Calculated properties

- chalcopyrite silver gallium sulfide [I$\bar{4}$2d, No. 122], (110) surface plane, thickness t = 6.1 Å: PBE0@PBE calculated minimum direct energy gap 3.744 eV; vs experimental value: bulk AgGaS2 (chalcopyrite, I-42d): band gap = 2.73 eV (300 K)
- InGaS$_{2}$ [R3m, No. 160], 2D form, 1 ML: HSE06@PBE calculated minimum direct energy gap 2.939 eV
- 1T-hafnium disulfide: optB86b-vdW calculated minimum direct energy gap 1.846 eV
- zinc-blende ZnO, (110) surface plane, thickness t = 9.7 Å: HSE06@PBE calculated minimum direct energy gap 2.783 eV; vs experimental value: bulk ZnO (zinc blende, F-43m): band gap = 3.27 eV
- 3R-WS2 [R3m], sheet, 1 layer: HSE calculated minimum direct energy gap 2.416 eV; vs experimental value: bulk WS2 (3R, R3m): smallest direct gap = 2.06 eV (77 K, A exciton transition energy, exciton binding not added)
- γ-CuBr [F-43m], (110) surface, 4.0 Å film: GGA-PBEsol calculated minimum direct energy gap 1.439 eV; vs experimental value: bulk CuBr (F-43m): band gap = 3.08 eV
- Sr$_{2}$CN$_{2}$Cl$_{2}$ [C2/m, No. 12], (100) surface plane, thickness t = 4.8 Å: HSE06@PBE calculated minimum direct energy gap 4.822 eV
- InAl$_{2}$P$_{2}$As [P3m1, No. 156], (11$\bar{2}$0) surface plane, thickness t = 10.0 Å: r²SCAN calculated minimum direct energy gap 1.496 eV
- A-type yttrium oxide [P$\bar{3}$m1, No. 164], (0001) surface plane, thickness t = 11.6 Å: GGA-PBEsol calculated minimum direct energy gap 4.287 eV; vs experimental value: bulk Y2O3 (Ia-3): band gap = 5.6 eV (approximate)
- Bi2O2Se [I4/mmm], (101) surface, 11.1 Å film: GGA-PBEsol calculated minimum direct energy gap 1.437 eV
- NiPtK4H4 [P4/mmm]: GGA-PBEsol (remark: doubtful: the gap is so narrow that the bands may be crossed or inverted) calculated minimum direct energy gap 0.075 eV
- Ga$_{2}$AlPAs$_{2}$ [P3m1, No. 156], (11$\bar{2}$0) surface plane, thickness t = 4.0 Å: PBEsol+D3 calculated minimum direct energy gap 1.939 eV
- alpha-SnSe [Pnma], sheet, 3 layers: HSE06@PBE calculated minimum direct energy gap 1.362 eV; vs experimental value: bulk SnSe (Pnma): smallest direct gap = 1.3 eV
- Na$_{3}$Ag$_{2}$Cl$_{5}$ [Immm, No. 71], (010) surface plane, thickness t = 5.5 Å: PBE0+D3(BJ) calculated minimum direct energy gap 4.528 eV
- InAlSb$_{2}$ [R3m, No. 160], (11$\bar{2}$0) surface plane, thickness t = 4.5 Å: HSE06@PBE calculated minimum direct energy gap 1.937 eV
- SnPt$_{2}$S$_{6}$ [P$\bar{3}$1m, No. 162]: HSE06@PBE calculated minimum direct energy gap 2.036 eV
- PbTiCl$_{6}$ [R3, No. 146], 2D form, 2L: HSE03 (remark: doubtful: the cells may differ in a second way, such as a distortion that only some of them made, so their differences needn't come from the stated change) calculated minimum direct energy gap 2.849 eV
- Ba$_{2}$ScTaS$_{6}$ [R$\bar{3}$, No. 148]: GGA-PBE calculated minimum direct energy gap 0.802 eV
- Pb$_{2}$SnSe$_{2}$Te [Imm2, No. 44], (010) surface plane, thickness t = 12.4 Å: GGA-PBE calculated minimum direct energy gap 0.699 eV
- InSb [Pa-3], (001) surface, 11.9 Å film: GGA-PBEsol (remark: doubtful: the gap is so narrow that the bands may be crossed or inverted) calculated minimum direct energy gap 0.254 eV; vs experimental value: bulk InSb (ZnS type, F-43m): band gap = 0.17 eV (298 K)
- BaCaF$_{4}$ [R$\bar{3}$m, No. 166], (11$\bar{2}$0) surface plane, thickness t = 6.2 Å: PBE0@PBE calculated minimum direct energy gap 7.945 eV
- orthorhombic GeS [Pnma], sheet, 1 layer: PBE0@PBE calculated minimum direct energy gap 3.161 eV; vs experimental value: bulk GeS (Pnma): smallest direct gap = 1.7 eV (single crystal, 20 K, photoreflectance)
- Zn2SeTe [P3m1], (11-20) surface, 6.2 Å film: DFT-LDA calculated minimum direct energy gap 2.196 eV; vs experimental value: bulk ZnSe0.5Te0.5 (alloy, F-43m): band gap = 2.12 eV
- hexagonal germanium dioxide, (0001) surface plane, thickness t = 5.7 Å: HSE06@PBE calculated minimum direct energy gap 3.918 eV; vs experimental value: bulk GeO2 (hexagonal, quartz type, P3121): band gap = 6.6 eV
- ScAlN2 [R-3m], (11-20) surface, 7.6 Å film: DFT-LDA calculated minimum direct energy gap 0.408 eV
- Ga$_{2}$AlP$_{2}$As [Cm, No. 8]: HSE calculated minimum direct energy gap 2.362 eV
- InAlS$_{3}$ [Cm, No. 8], 2D form, 2L: HSE06@PBE calculated minimum direct energy gap 2.627 eV
- GaAl$_{2}$P$_{2}$As [Imm2, No. 44], (010) surface plane, thickness t = 5.9 Å: HSE06@PBE calculated minimum direct energy gap 1.287 eV
- cubic titanium disulfide [Fd$\bar{3}$m, No. 227], (001) surface plane, thickness t = 9.8 Å: HSE calculated minimum direct energy gap 0.944 eV
- HfTiSe$_{4}$ [P2$_{1}$/m, No. 11]: GLLB-SC calculated minimum direct energy gap 0.912 eV
- silicon, (111) surface plane, H-passivated thin film, t = 6.3 Å: rSCAN calculated minimum direct energy gap 2.327 eV; vs experimental value: Si (Fd-3m): smallest direct gap = 3.29 eV (at 300 K, by electroreflectance, on a single crystal)
- C40 chromium disilicide: HSE calculated minimum direct energy gap 1.471 eV; vs experimental value: smallest direct gap = 0.67 eV (optical absorption)